- KNaCaSiS4 (space group Cc): DFT-HSE06 atomic volume 23.4 Å3/atom
- ThZnN2 (space group Pnma, no. 62): DFT-HSE06 atomic volume 13.7 Å3/atom
- cubic BaF2 (space group Fm-3m): DFT-r2SCAN atomic volume 19.8 Å3/atom [measured: volume = 19.86 Å³/atom (diffraction)]
- C40 CrSi2 (space group P6222): DFT-r2SCAN atomic volume 11.6 Å3/atom [measured: volume = 12.02 Å³/atom (diffraction)]
- MoLaO3 (space group Pnma, no. 62): DFT-HSE06 atomic volume 13.1 Å3/atom
- Al4Ga6O15 (space group C2/m, no. 12): DFT-r2SCAN atomic volume 10.1 Å3/atom
- Lu2Ti2O7 (space group P21): r2SCAN+U atomic volume 11.3 Å3/atom
- BeCuSi3 (space group P3m1, no. 156): DFT-r2SCAN atomic volume 15.8 Å3/atom
- PtRh3Y3LaSbTe3 (space group P6_3mc, no. 186): r2SCAN+rVV10 atomic volume 23.4 Å3/atom
- MgGeO3 (space group R3c): DFT-HSE06 atomic volume 9.4 Å3/atom [measured: MgGeO3 (C2/c): volume = 10.88 Å³/atom (293 K, diffraction)]
- Y4N3Br (space group R-3m, no. 166): r2SCAN+rVV10 atomic volume 17.0 Å3/atom
- SnRuTiMg (space group F-43m, no. 216): DFT-r2SCAN atomic volume 16.5 Å3/atom
- Al3Ir2 (space group Immm, no. 71): DFT-r2SCAN atomic volume 13.8 Å3/atom
- Cs2TlAs7 (space group P212121): r2SCAN+rVV10 atomic volume 33.2 Å3/atom
- Zr2TiN4 (space group P21/c): DFT-r2SCAN atomic volume 11.8 Å3/atom
- Ti2BeB2O8 (space group I-42m, no. 121): r2SCAN+U atomic volume 8.4 Å3/atom